GeSi3C4 [P3m1], neutral Ge vacancy, 32-atom cell, from the pure elements by GGA-PBE -> formation energy 5.85 eV
HgCaCs<sub>2</sub>F<sub>6</sub> [Fm-3m, no. 225] by SevenNet-l3i5 (machine-learned potential) -> average volume per atom 19.9 A^3/atom
NaAu3 [Fm-3m] by GGA-PBEsol -> highest Γ-point phonon frequency of the simulation cell 230.8 1/cm
NbVCN [P3m1, no. 156] by SevenNet-0 (machine-learned potential) -> average volume per atom 10.4 A^3/atom
CrRbKF<sub>6</sub> [F-43m, no. 216] by GGA-PBE (remark: doubtful) -> density of states within about 0.4 eV of the Fermi energy 0.424 states/eV per atom, electron spin polarization in an energy window around E<sub>F</sub> 100 %
mercury telluride, (110)-oriented film, ~14 Å thick by GLLB-SC -> calculated minimum direct band gap 0.602 eV
gallium antimonide by PBE+D3(BJ) (remark: doubtful) -> G<sub>Hill</sub> 17.99 GPa, aggregate Young's modulus Y (VRH) 47.61 GPa, C<sub>11</sub> 68.63 GPa, C<sub>12</sub> 33.16 GPa, C<sub>44</sub> 18.16 GPa, S-wave velocity of the polycrystalline material 1.806 km s⁻¹ [experiment: shear modulus = 34.2 GPa (isotropic average of measured elastic constants), Young's modulus = 85 GPa (polycrystal, 298 K), C11 = 88.34 GPa (single crystal, 300 K), C12 = 40.4 GPa (cubic, 298 K), C44 = 43.2 GPa (ZnS type, single crystal, adiabatic), transverse speed of sound = 2.52 km/s]
MgBaGe [P4/nmm, no. 129] by BLYP (remark: doubtful: it includes the strain energy of another functional's geometry) -> E<sub>f</sub> -0.53 eV/atom